Calculated properties

r²SCAN+SOC predicts that the (10-10) surface of AuInBi (P63mc) (7.8 Å film) (remark: doubtful: it includes the strain energy of another functional's geometry) has a surface energy of 0.40 J/m².
PET-OMat-S (machine-learned potential) gives a substitutional Br impurity at the S site (next to 1 Hf) in HfBa2OS3 (No. 71) (1 in 15) a substitution energy of -0.07 eV.
rVV10 gives the (110) surface of Al2CO (I-42d) (6.2 Å film) an ionization potential of 5.40 eV.
r²SCAN+D3(BJ)-ATM predicts that scheelite-type VScO4 (001) (No. 88) (10.6 Å film) has a calculated smallest direct gap of 2.781 eV. In the lab, bulk VScO4 (I41/amd) shows an optical gap of 3.49 eV (77 K, lowest band of the luminescence excitation spectrum).
r²SCAN+SOC gives GaZr4Si (No. 124) a density of states within about 0.4 eV of the Fermi level of 0.763 states/eV per atom.
DFT-r2SCAN gives a substitutional Ag impurity at the In site (8-fold site) in In3Ir (No. 136) (1 in 24) a lattice constant a of 7.026 Å, a lattice constant c of 7.274 Å, a mean distance from the doped site to its 8 nearest neighbours of 2.923 Å and a change in volume per atom of -0.130 %.
DFT (LDA) gives a substitutional Mo impurity at the Sb site (5-fold site) in stibnite Sb2S3 (No. 62) (1 in 16) a net spin moment of the cell of 3 μB and a largest spin moment on one atom of 2.257 μB.
r²SCAN+rVV10 gives a substitutional Ga impurity at the Si site in ZnSiO3 (No. 72) (1 in 8) a net spin moment of the cell of 1 μB and a largest spin moment on one atom of 0.410 μB.
DFT-PBEsol predicts that a substitutional P impurity at the O site (3-fold site) in LiH3O2 (No. 12) (1 in 16) has a net spin moment of the cell of 1 μB and a largest spin moment on one atom of 0.945 μB.
HISS gives MnNaRb2F6 (100) (No. 139) (11.7 Å film) a calculated band gap of 4.85 eV.
DFT-HSE06 gives 4H-GeC a calculated band gap of 2.98 eV.
DFT-HSE06 predicts that HfSi2 (No. 11) has a density of states within about 0.4 eV of the Fermi level of 0.240 states/eV per atom.
DFT-PBEsol gives the (100) surface of Na2InGaSe4 (I-4) (16.8 Å film) an ionization potential of 5.68 eV.
DFT-HSE06 gives a substitutional Ta impurity at the Ag site in alpha′-InAg3 (1 in 24) a density of states within about 0.4 eV of the Fermi level of 0.255 states/eV per atom.
DFT-PBEsol predicts that InTi3N2 (No. 194) has a density of states within about 0.4 eV of the Fermi level of 0.514 states/eV per atom.
r²SCAN50 gives the neutral H interstitial in Cd2MgSeTe2 (No. 156) (36-atom cell) a calculated gap between filled and empty levels of 2.216 eV, a net spin moment of the cell of 1 μB and a largest spin moment on one atom of 0.102 μB.